Volume: calculated and measured

(NH4)4(H6TeO6)2(P4O12)·2H2O (P-1). Measurements give 9.59 Å³/atom (diffraction). Calculations give 9.4 Å³/atom with r²SCAN+rVV10.

Re3Se4Br (P21/c). Experiment gives 24.55 Å³/atom (diffraction). Calculations give 24.85 Å³/atom with r²SCAN+rVV10 and 26.32 Å³/atom with r2SCAN.

C4H6O2S2 (P-1). Measurements give 10.92 Å³/atom (153 K, diffraction). Calculations give 10.49 Å³/atom with rVV10, 10.71 Å³/atom with PET-MAD-S 1.6+D3(BJ) (machine-learned potential) and 10.58 Å³/atom with r²SCAN+D4.

C2H8NO6P (P21/c). In the lab it is 8.77 Å³/atom (diffraction). Calculations give 8.43 Å³/atom with r²SCAN+rVV10.

C6H8N3O9PPb (P-1). In the lab it is 11.02 Å³/atom (213 K, diffraction). Calculations give 10.55 Å³/atom with r²SCAN+rVV10.

LiAg2Al (Fm-3m). Measurements give 15.74 Å³/atom (diffraction). Calculations give 15.52 Å³/atom with r2SCAN, 15.17 Å³/atom with PBEsol and 14.66 Å³/atom with LDA.

PrZn (Pm-3m). Experiment gives 25.00 Å³/atom (diffraction), 24.72 Å³/atom (diffraction) and 25.16 Å³/atom (diffraction). Calculations give 25.32 Å³/atom with r2SCAN and 25.66 Å³/atom with PBE.

BaZn2P2 (I4/mmm). Measurements give 21.37 Å³/atom (diffraction). Calculations give 21.47 Å³/atom with HSE06, 19.83 Å³/atom with LDA and 20.41 Å³/atom with PBEsol.